* Ca2 Ge3 Nb1 Pt4 [#115]: r2SCAN average net Bader charge per Ca atom 1.44 e, average net Bader charge per Nb atom 1.29 e, average net Bader charge per Pt atom -1.16 e, average net Bader charge per Ge atom 0.16 e
* N1 Ta8 [#136]: r2SCAN shortest Ta–N distance 2.06 Å, Ta–Ta nearest-neighbor distance 2.78 Å
* B3 H12 Pa1 [#226]: r2SCAN number of 1s electrons per hydrogen atom in filled states 0.9, DOS-weighted average of E − E_VBM over occupied H 1s states -6.98 eV
* C14H20N2O2S [#2]: r2SCAN+rVV10 shortest C–H distance 1.08 Å, C–C nearest-neighbor distance 1.33 Å, shortest O–S distance 1.45 Å, N–N nearest-neighbor distance 1.46 Å
* Na2PbHf2Te6 [C2/m]: r2SCAN+rVV10 zz component of the Na electric-field-gradient tensor in its principal axis system -0.094 ×10²¹ V/m², EFG asymmetry parameter η at the Na site 0.83, abs(C_Q) for Na 0.237 MHz, position of the highest-frequency peak in the sodium NQR spectrum 0.132 MHz, zz component of the Pb electric-field-gradient tensor in its principal axis system -7.81 ×10²¹ V/m², EFG asymmetry parameter η at the Pb site 0.29
* C10H9CuN2O8 [#2]: HSE06 calculated bandgap 2.18 eV
* Ag2 Ba2 Ce1 S5 [#12]: r2SCAN+rVV10 shifted to the HSE06 gap calculated E_onset − E_g 0.46 eV, photon energy at which the direct absorption coefficient reaches 10 μm⁻¹ 2.43 eV, direct absorption coefficient at 589 nm 5.2 per μm, ideal solar cell efficiency η (thickness L = 0.5 μm, direct absorption) 19.5 %
* In2 Pt1 Rh1 [#123]: r2SCAN unscreened intraband plasma energy 6.15 eV, minimum unscreened plasma energy over polarizations 4.16 eV, ħω of the lowest plasmon 12.10 eV, plasmonic quality factor −ε_1/ε_2 at 633 nm 0.13, opaque-surface solar absorptance α_sol 38 %, VLT (10 nm film) 36 %
* Au1 In3 Y8 [#186]: r2SCAN magnetization M 0.00 Bohr magnetons per atom
* H2 S1 Si1 [#59]: r2SCAN+rVV10 number of 3p electrons per silicon atom in filled states 2.2, number of 1s electrons per hydrogen atom in filled states 1.1, DOS-weighted average of E − E_VBM over occupied H 1s states -3.65 eV, number of 3p electrons per sulfur atom in filled states 4.6, DOS-weighted average of E − E_VBM over occupied S 3p states -2.09 eV
* Ba3CuZn3 [C2/m]: r2SCAN density of electronic states at ε_F 0.68 per eV per atom
* In4 P6 S18 [#14]: r2SCAN+rVV10 effective mass of electrons along the crystallographic b axis 0.30 m_e, conduction-band effective mass at 5° from the c axis 0.36 m_e, electron mass in a direction 5° away from the perpendicular to the b–c plane 0.89 m_e
* Ca1 Ge2 Ir1 Pd1 [#119]: r2SCAN interband contribution to ε_2 at 0.5 eV 55, interband contribution to ε_2 at 0.75 eV 46, interband contribution to ε_2 at 1 eV 29, interband contribution to ε_2 at 1.25 eV 21, interband contribution to ε_2 at 1.5 eV 15, interband contribution to ε_2 at 2 eV 12
* Cu2 Mn1 Pd8 [#12]: r2SCAN second-order elastic constant C44 83.2 GPa, second-order elastic constant C55 36.2 GPa, second-order elastic constant C66 87.0 GPa, second-order elastic constant C15 -20.0 GPa, second-order elastic constant C25 6.5 GPa, second-order elastic constant C35 15.4 GPa
* Ga2 Pt2 Sr1 Zr1 [#164]: r2SCAN formation energy -0.99 eV atom⁻¹
* Mn1 Ni4 Zn3 [#166]: r2SCAN real part of the relative permittivity at 633 nm -4.7, Im(ε) at 633 nm 16
* vacancy-ordered double perovskite Rb2SnBr6 [#225]: r2SCAN+rVV10 distance to the convex hull 0.0 meV per atom, cohesive energy 2.96 eV atom⁻¹, density 4.30 g/cc, DFT+SOC formation energy -1.395 eV atom⁻¹
* CeAc2CrO6 [Fm-3m]: r2SCAN+U density of electronic states at ε_F 0.17 per eV per atom
* Co1 Cu1 Sc2 Sn2 [#156]: r2SCAN cell volume per atom 18.9 A^3/atom
* Ag1 Cl6 Mn1 Sb1 [#163]: r2SCAN+U+rVV10 number of 4d electrons per silver atom in filled states 9.9, DOS-weighted average of E − E_VBM over occupied Ag 4d states -1.86 eV, number of 3d electrons per manganese atom in filled states 5.2, DOS-weighted average of E − E_VBM over occupied Mn 3d states -3.23 eV, number of 5s electrons per antimony atom in filled states 2.0, DOS-weighted average of E − E_VBM over occupied Sb 5s states -7.41 eV
* TmNi4Cd [F-43m]: r2SCAN average net Bader charge per Tm atom 1.55 e, average net Bader charge per Ni atom -0.41 e, average net Bader charge per Cd atom 0.09 e
* Al2 Gd3 Ni6 [#229]: r2SCAN cell volume per atom 16.1 A^3/atom; vs observed: volume = 16.43 Å³/atom (diffraction)
* monoclinic double perovskite Sr2YNbO6: r2SCAN m_h* along a 5.5 m_e, hole effective mass perpendicular to the ab plane 6.7 m_e, m_h* (∥ b) 8.6 m_e
* Li2Mn2Si4O11 [P-1]: r2SCAN+U formation energy -2.80 eV atom⁻¹